First-principles data

formula; space group; system; method; average volume per atom [A^3/atom]; experiment
C16H10HgN4S4; C2, monoclinic; pressure: 1 GPa; HSE06+D3; 11.8; C16H10HgN4S4 (C2) at ambient pressure: volume = 12.51 Å³/atom (105 K, diffraction)
ordered Zr3Ge0.5Si0.5; P-6m2, hexagonal; -; PBEsol; 19.4; -
C6H9TlF3NO; P21/c, monoclinic; -; vdW-DF-C09; 9.5; -
MgSc2SiSe6; R-3, rhombohedral; -; PBEsol; 22.1; -